GFN1-xTB (tight binding) gives NaGe6 in Cmcm (remark: doubtful: it relaxed to a cell whose proportions differ from the given one's by over 8%) an average volume per atom of 22.9 A^3/atom.

GGA-PBEsol gives ThCr2Ge2 in I4/mmm an average volume per atom of 17.8 A^3/atom.

SevenNet-0 (machine-learned potential) gives Pb3CdSe2Te2 in R-3m an average volume per atom of 30.6 A^3/atom.

r²SCAN gives NbV5 in P-3m1 an average volume per atom of 14.1 A^3/atom.

SOGGA11 predicts that YSc3Ru6Ni2 in R3m has an average volume per atom of 16.3 A^3/atom.

r²SCAN predicts that Pd6Cu in R-3 has an average volume per atom of 14.5 A^3/atom.

r²SCAN gives α-MoB2 in P6/mmm (+0.5% strain applied along the [1-100] axis) an average volume per atom of 8.8 A^3/atom. As measured, unstrained MoB2 (P6/mmm) has a volume of 8.36 Å³/atom (diffraction).

SevenNet-l3i5 (machine-learned potential) gives KAgHgS2 in C2/m (+1.5% biaxial strain in the (010) plane) an average volume per atom of 29.1 A^3/atom.

HSE06 predicts that Ga2Al4P5As in P3m1 (-4.5% isotropic strain within the (0001) plane) has an average volume per atom of 19.4 A^3/atom.

r²SCAN predicts that CoPdSi in P4/nmm has an average volume per atom of 12.5 A^3/atom.

r²SCAN predicts that Ti6Y2N in P-3m1 has an average volume per atom of 18.9 A^3/atom.

LDA gives PtCd8 in I4/mmm an average volume per atom of 18.5 A^3/atom.

GGA-PBEsol predicts that Ba2LaIrO6 in C2/m (-1% biaxial strain in the (001) plane) has an average volume per atom of 15.4 A^3/atom.

MACE-MPA-0 (machine-learned potential) gives TiIrGe in Pnma an average volume per atom of 15.5 A^3/atom.

optB88-vdW gives Cu2SnTe3 in Imm2 (+1.5% isotropic strain within the (010) plane) an average volume per atom of 31.1 A^3/atom.

MACE-MPA-0 (machine-learned potential) gives La3Pd2Ge4 in C2/m (+0.5% strain applied along the [010] axis) an average volume per atom of 23.8 A^3/atom.

GGA-PBEsol predicts that YAl3O6 in R-3 has an average volume per atom of 10.5 A^3/atom.

GGA-PBEsol gives MgGa2SnN4 in Pmm2 (-2.4% uniaxial strain along [010]) an average volume per atom of 12.5 A^3/atom.

r²SCAN gives MgHg2S3 in Cm (atomic ordering with Imm2 symmetry) an average volume per atom of 24.9 A^3/atom.

r²SCAN+D3(BJ)-ATM gives C4H10N4S2 in P-1 (P = 4 GPa) an average volume per atom of 8.3 A^3/atom.

PET-OMat-S (machine-learned potential) predicts that V2AgO6 in P-1 (at 4 GPa) has an average volume per atom of 11.7 A^3/atom.

GGA-PBEsol predicts that WMo2IrO8 in P2/m has an average volume per atom of 10.8 A^3/atom.

GGA-PBEsol predicts that HgSnAs2 in Pmm2 has an average volume per atom of 28.3 A^3/atom.

rigid-ion Morse (force field) predicts that Sr5CaO6 in C2/m (-3% isotropic strain within the (010) plane) has an average volume per atom of 15.8 A^3/atom.